When intermetallic ScCu₄Ag [F4̄3m, No. 216] is calculated with r²SCAN, the density is 8.13 g/cm³, the cohesive energy per atom is 3.95 eV per atom and the DOS at the Fermi level is 0.588 per eV per atom.
When the potassium calcium mercury fluoride K₂CaHgF₆ [R3, No. 146] is calculated with derived from HSE06, and from the study of self-trapping (r2SCAN, with the carrier's self-interaction removed), with any spin-orbit correction, the calculated bandgap with any SOC correction, minus the depth of the electron polaron level is 1.75 eV.
When a neutral Ag vacancy in AgHg3InTeS4 [P1] is calculated with r2SCAN+rVV10, the total magnetic moment change ΔM upon vacancy formation is 0.00 μ_B.
We ran r²SCAN on HfRhAl₆Ag₈F₃₂(2 0 1) [P1̄, No. 2] and found that its surface energy per unit area is 0.42 J/m^2.
When the lithium gallium selenide LiGaSe₂ [Pna2₁, No. 33] is calculated with evGW0, the calculated band gap is 4.02 eV. Experiment gives it a band gap of 3.66 eV (at 80 K, from the optical absorption edge, on a single crystal).
We ran r²SCAN on intermetallic La₁₂IrIn₄(4 1 1) [Im3̄m, No. 229] (remark: perhaps lowered by a distortion) and found that its surface energy per unit area is 0.82 J/m^2.
We ran r2SCAN+U on V₃B₂O₆ [Pnnm, No. 58] and found that its bulk modulus is 148 GPa.
We ran r2SCAN+rVV10 on LiBaAl3N4 [Cm] and found that its magnetic moment is 0.00 μB per atom.
When AlNaSiTeSe₂S [P1, No. 1] is calculated with r2SCAN+rVV10, the ΔHf is -0.86 eV per atom.
When Hf on Ga's site in SrLaGaO4 [Cmcm] is calculated with a hydrogen-like model (on r2SCAN's band mass) (remark: a hydrogen-like estimate), the EC − ED (HSE06) is 0.00 eV and the deepest defect transition level measured from the nearer of the VBM and CBM (HSE06) is 0.00 eV.
We ran r²SCAN on TiTa2W5In [P4/nmm] and found that its density is 15.44 g/cm³, its energy above the convex hull of competing phases is 54 meV atom⁻¹, its cohesive energy per atom is 7.07 eV per atom and its DOS at the Fermi level is 0.46 per eV per atom.
When the scandium zirconium carbide Sc₂ZrC₂ [R3̄m, No. 166] is calculated with r2SCAN+rVV10, the ΔHf is -0.75 eV per atom.
We ran r²SCAN on intermetallic AcPtPb [P6̄2m, No. 189] and found that its ΔHf is -0.96 eV per atom.
When Pd₃AsS₅ [P2₁2₁2₁, No. 19] is calculated with r²SCAN, the magnetic moment is 0.00 μB per atom.
We ran r²SCAN on the hafnium nitride Hf₁₂N₁₃ [P1̄, No. 2] and found that its modulus of elasticity in shear is 171 GPa and its tensile modulus is 421 GPa.
When intermetallic Pd₃Au₃Zn₂Al₄(1 0 2̄) [P1, No. 1] is calculated with r²SCAN, the surface energy per unit area is 1.19 J/m^2.